{"formula": "cadmium thiochromite thiospinel", "xc": "PBE", "shear modulus (Hill average) [GPa]": 31.97, "Young's modulus (Hill average) [GPa]": 84.89, "elastic constant C11 [GPa]": 111.3, "elastic constant C12 [GPa]": 67.58, "elastic constant C44 [GPa]": 41.26, "largest spin moment on one atom [μB]": 2.721, "expt.": "ordered moment = 3 μB (normal cubic spinel, single crystal, for Cr, 2 K, SQUID magnetometry)"}
{"formula": "trigonal Co2Pd2Ag5Sn3", "sg": "#156", "xc": "MACE-MPA-0 (machine-learned potential)", "shear modulus (Hill average) [GPa]": 14.60, "Young's modulus (Hill average) [GPa]": 41.57, "elastic constant C11 [GPa]": 151.3, "elastic constant C12 [GPa]": 83.60, "elastic constant C13 [GPa]": 59.99, "elastic constant C33 [GPa]": 123.8}
{"formula": "Cu2In2STe3", "sg": "C2", "xc": "PET-MAD-S 1.6 (machine-learned potential)", "shear modulus (Hill average) [GPa]": 20.40, "Young's modulus (Hill average) [GPa]": 54.10, "highest zone-centre vibration of the computed cell [cm⁻¹]": 276.9}
{"formula": "tetragonal Zr2SnGeO8", "sg": "#121", "xc": "MACE-MPA-0 (machine-learned potential)", "shear modulus (Hill average) [GPa]": 66.62, "Young's modulus (Hill average) [GPa]": 180.3, "elastic constant C11 [GPa]": 366.3, "elastic constant C12 [GPa]": 153.1, "elastic constant C13 [GPa]": 126.8, "elastic constant C33 [GPa]": 311.0}